Computed values

Calculations on ordered MgTe0.5S0.5 in P-4m2 with BLYP (remark: without LO-TO splitting) yield a top optical phonon of 289 cm⁻¹. Calculations on Ba2ScTaO6 in P4/mmm (-3.6% biaxial strain in the (001) plane, other dimensions held) with DFT (r2SCAN) (remark: without LO-TO splitting) yield a top optical phonon of 758 cm⁻¹. With GFN1-xTB (tight binding), we obtain for B2NP in Cmm2 (at p = 1.5 GPa) (remark: without LO-TO splitting) a top optical phonon of 1194 cm⁻¹. With DFT-LDA, we obtain for B2NAs in P-6m2 (remark: without LO-TO splitting) a top optical phonon of 1229 cm⁻¹. With DFT-LDA, we obtain for GaSbSe2Te in R3m (remark: without LO-TO splitting) a top optical phonon of 199 cm⁻¹. Calculations on Pb2ZrTiO6 in Pmm2 (started as Pmm2) with DFT (PBEsol) (remark: without LO-TO splitting) yield a top optical phonon of 714 cm⁻¹. Calculations on ordered W0.25Mo0.75S2 in Pmm2 with PBE+D3(BJ) (remark: without LO-TO splitting) yield a top optical phonon of 467 cm⁻¹. Calculations on CoCu in Cm with MEAM (force field) (remark: without LO-TO splitting) yield a top optical phonon of 256 cm⁻¹. Measurements on AlN (F-43m) find a highest zone-centre phonon of 646 cm⁻¹ (film, infrared spectroscopic ellipsometry). Calculations on AlN with PET-MAD-S 1.6 (machine-learned potential) (remark: without LO-TO splitting) yield a top optical phonon of 733 cm⁻¹. Calculations on CsCd4P3 in R-3m with DFT (PBEsol) (remark: without LO-TO splitting) yield a top optical phonon of 271 cm⁻¹. Calculations on ordered Sn0.25Ge0.375Si0.375 in P3m1 with PET-OMAD-S (machine-learned potential) (remark: without LO-TO splitting) yield a top optical phonon of 436 cm⁻¹. Experiment gives Mg2Sn (Fm-3m) a highest zone-centre phonon of 221 cm⁻¹ (antifluorite, ceramic, 300 K, Raman spectroscopy). With optB88-vdW, we obtain for cubic Mg2Sn (remark: without LO-TO splitting) a top optical phonon of 225 cm⁻¹.